DFT results

Q: What does GGA-PBE give for Hg3Bi2S2Cl8 in #12?
A: The volume is 28.6 Å³/atom.
Measurements on Hg3Bi2S2Cl8 (C2/m) find a volume of 26.40 Å³/atom (293 K, diffraction).

Q: What does DFT-LDA give for Heusler SnZrPd2?
A: The volume is 17.1 Å³/atom.

Q: What does HSEsol give for CuSe3Br in #53?
A: The volume is 24.8 Å³/atom.
Measurements on CuSe3Br (Pmna) find a volume of 24.80 Å³/atom (diffraction).

Q: What does LAK give for Sn2LiAs2 in #166?
A: The volume is 26.1 Å³/atom.

Q: What does SCAN give for bismuth tellurochloride (BiTeCl) in #186?
A: The volume is 33.8 Å³/atom.

Q: What does r²SCAN+U, at 300 K with vibrations give for layered LiCoO2 in R-3m?
A: The volume is 8.1 Å³/atom.
In the lab, it shows a volume of 8.06 Å³/atom (diffraction).

Task: estimate the HSE06 hybrid DFT result for KSbSe2 in #2.
Answer: volume 33.8 Å³/atom
As measured, KSbSe2 (P-1) has a volume of 30.48 Å³/atom (diffraction).

Q: What does BEEF-vdW give for Mn15Si26 in I-42d?
A: The volume is 11.9 Å³/atom.
As measured, it has a volume of 12.18 Å³/atom (diffraction).

Q: What does RPBE give for CsCl-type ammonium chloride in #215?
A: The volume is 10.8 Å³/atom.

Q: What does MACE-MPA-0 (a learned potential that was trained on PBE), at its own relaxed structure and not DFT's give for TmPt2 in Fd-3m?
A: The volume is 18.6 Å³/atom.
As measured, it has a volume of 17.97 Å³/atom (diffraction).

Task: estimate the vdW-DF2 result for rutile titanium dioxide.
Answer: volume 11.1 Å³/atom
Measurements on it find a volume of 10.41 Å³/atom (diffraction).

Task: estimate the HSE06+D3 result for demicheleite-(Cl) (bismuth sulfochloride).
Answer: volume 24.5 Å³/atom
Measurements on BiSCl (Pnma) find a volume of 25.79 Å³/atom (diffraction).

Q: What does PET-OMATPES (a learned potential that was trained on r²SCAN), at its own relaxed structure and not DFT's give for calcium carbide (CaC2) in #139?
A: The volume is 16.0 Å³/atom.
As measured, CaC2 (P-1) has a volume of 16.32 Å³/atom (diffraction).

Task: estimate the r²SCAN+D4 result for InVO4 in Cmcm.
Answer: volume 13.4 Å³/atom
Measurements on InVO4 (Cmcm) find a volume of 13.53 Å³/atom (diffraction).

Task: estimate the HSEsol result for AuTeI in P21/c.
Answer: volume 33.3 Å³/atom
In experiments on it, the volume is 32.36 Å³/atom (diffraction).

Task: estimate the vdW-DF3-opt2 result for monazite-type lanthanum vanadate.
Answer: volume 13.8 Å³/atom
Experimentally, it has a volume of 13.90 Å³/atom (293 K, diffraction).

Task: estimate the r²SCANh result for perovskite KCoF3 in Pm-3m.
Answer: volume 13.3 Å³/atom
Experimentally, it has a volume of 13.49 Å³/atom (diffraction).

Q: What does GGA-PBE give for potassium triborate (KB3O5) in #14?
A: The volume is 12.6 Å³/atom.

Q: What does optB86b-vdW give for gamma-CuBr in F-43m?
A: The volume is 22.7 Å³/atom.
Experimentally, CuBr (F-43m) has a volume of 23.03 Å³/atom (diffraction).

Task: estimate the DFT-LDA result for Zn2MoO7Se in #4.
Answer: volume 13.1 Å³/atom
Experiment gives Zn2MoO7Se (P21) a volume of 13.87 Å³/atom (293 K, diffraction).

Q: What does BLYP give for Bi3O4Cl in C2/c?
A: The volume is 21.4 Å³/atom.
In experiments on it, the volume is 18.66 Å³/atom (293 K, diffraction).

Q: What does rVV10 give for calcite-type gallium borate in #167?
A: The volume is 9.0 Å³/atom.
Experiment gives GaBO3 (R-3c) a volume of 8.53 Å³/atom (100 K, diffraction).

Task: estimate the vdW-DF3-opt2 result for antifluorite sodium oxide.
Answer: volume 14.1 Å³/atom
Experimentally, it has a volume of 14.25 Å³/atom (diffraction).

Task: estimate the BLYP result for monoclinic thallium gallium diselenide (remark: it relaxed far from the starting structure).
Answer: volume 33.2 Å³/atom
Measurements on it find a volume of 28.00 Å³/atom (diffraction).

Task: estimate the r²SCAN0 result for Y2Fe14B in P42/mnm.
Answer: volume 14.2 Å³/atom
When Y2Fe14B (P42/mnm) is measured, the volume is 13.54 Å³/atom (diffraction).

Task: estimate the HSE06 hybrid DFT result for rock-salt silver fluoride in #225.
Answer: volume 15.6 Å³/atom
In the lab, AgF (Fm-3m) shows a volume of 14.89 Å³/atom (diffraction).

Task: estimate the HSE06 hybrid DFT result for B1 barium telluride.
Answer: volume 43.8 Å³/atom
In experiments on BaTe (Fm-3m), the volume is 42.62 Å³/atom (diffraction).

Q: What does PBE+D3 give for chalcopyrite copper iron sulfide (remark: D3 may have made this false)?
A: The volume is 17.1 Å³/atom.
In experiments on CuFeS2 (I-42d), the volume is 18.22 Å³/atom (diffraction).

Task: estimate the r2SCAN meta-GGA result for triiron silicide (Fe3Si) in #225.
Answer: volume 11.1 Å³/atom
Experiment gives it a volume of 11.34 Å³/atom (diffraction).

Task: estimate the r2SCAN meta-GGA result for Li6Rb5B11O22 in #5.
Answer: volume 12.4 Å³/atom
In experiments on it, the volume is 12.34 Å³/atom (153 K, diffraction).

Task: estimate the HSE06 hybrid DFT result for Pb3Bi(PO4)3 in Cc.
Answer: volume 15.2 Å³/atom

Task: estimate the DFT-LDA result for NiSc in #221.
Answer: volume 14.6 Å³/atom
Experimentally, it has a volume of 15.94 Å³/atom (diffraction).